In2GaTeSe2 (P3m1), +1.6% uniaxial strain along [11-20] by HISS => theoretical smallest direct gap 0.949 eV
ordered Hg₀.₂Zn₀.₈Te (No. 160) by DFT-r2SCAN => lowest optical phonon at the zone centre (negative if imaginary) 20.97 cm⁻¹
Hg5S3Te2 (Imm2) by PET-OMat-S (machine-learned potential) (remark: without LO-TO splitting) => highest zone-center phonon 246 cm-1
BaInGeH (P3m1) by AFQMC => cohesive energy 3.229 eV/atom
Ti2Ru3Sb2 (R3m) by DFT-PBEsol => elastic constant C13 129.9 GPa, elastic constant C33 312.2 GPa, elastic constant C44 82.79 GPa, Poisson's ratio (Hill average) 0.301, longitudinal speed of sound in a polycrystal 5.849 km/s, transverse speed of sound in a polycrystal 3.118 km/s
Mg₂SiO₄ (No. 36), at 5 GPa by r2SCAN+D3(BJ) (remark: without LO-TO splitting) => highest zone-center phonon 930 cm-1 [experiment: Mg2SiO4 (Fd-3m) at ambient pressure: highest zone-centre phonon = 834 cm⁻¹ (Raman)]
GaIn₄P₂As₃ (No. 44), +3% biaxial strain in the (001) plane, other dimensions held by DFT-HSE06 => theoretical smallest direct gap 0.449 eV, energy relative to the unstrained cell 19.76 meV/atom, mean in-plane stress, positive in tension 3.772 GPa
Ba₂SnI₆ (No. 12) by r2SCAN+rVV10 => density 4.641 g/cm³, mean distance to the nearest neighbour 3.283 Å, lattice constant a 19.17 Å, lattice constant b 4.891 Å, lattice constant c 8.814 Å, β of the conventional cell 90.14 °
Ba₃Lu₄O₉ (No. 155), -2% biaxial strain in the (0001) plane by DFT-PBEsol => theoretical smallest direct gap 3.190 eV [experiment: unstrained Ba3Lu4O9 (R3): band gap = 5.64 eV (powder, diffuse reflectance)]
Ti₄ZnInN₂ (No. 187) by DFT-HSE06 => density of states within about 0.2 eV of the Fermi level 0.322 states/eV per atom
CdMnTe2 (Pmm2) by HISS (remark: not the ground state) => electron effective mass 0.12 m_e
Ti₂TaMo₃ (No. 65) by DFT-PBEsol => density of states within about 0.2 eV of the Fermi level 1.462 states/eV per atom
1T-PtS₂, -1.5% biaxial strain in the (10-10) plane by r2SCAN+D3(BJ) => volume 18.1 Å³/atom [experiment: unstrained PtS2 (P-3m1): volume = 18.26 Å³/atom (diffraction)]
AuSiAs (R3m), +1.5% uniaxial strain along [11-20] by DFT-PBEsol => volume 22.4 Å³/atom
Ti₃Mo₂ (No. 166) by rMS-RPBEl => volume 16.3 Å³/atom
Cs4LiI5 (R-3m) by DFT-r2SCAN => volume 51.8 Å³/atom
HfO₂ (No. 29), -1% biaxial strain in the (100) plane by DFT-PBEsol (remark: without LO-TO splitting) => highest zone-center phonon 737 cm-1 [experiment: unstrained HfO2 (P21/c): highest zone-centre phonon = 773 cm⁻¹ (Raman scattering)]
Gd₃Rb₂TlS₆ (No. 12) by DFT-PBEsol => magnetic moment 1.75 μB/atom
MgMoPt₆ (No. 123) by DFT-r2SCAN => resistivity at 300 K 30.4 μΩ cm
Cu₃Sn₄ (No. 12), on the lattice of Au3Sn4 by DFT-HSE06 => lowest optical phonon at the zone centre (negative if imaginary) 39.01 cm⁻¹
Ta₂BeNb₃ (No. 166) by DFT-HSE06 (remark: without LO-TO splitting) => highest zone-center phonon 605 cm-1
rock-salt GaN (No. 225), +1% uniaxial strain along [001] by DFT-HSE06 => theoretical band gap 1.78 eV [experiment: unstrained GaN (P63mc): band gap = 3.39 eV (300 K)]
ordered GaP₀.₄As₀.₆ (No. 8), at 6 GPa by DFT-PBEsol => lowest optical phonon at the zone centre (negative if imaginary) 64.12 cm⁻¹
B2NP (P-4m2), +2.4% biaxial strain in the (110) plane by GFN1-xTB (tight binding) => theoretical smallest direct gap 2.951 eV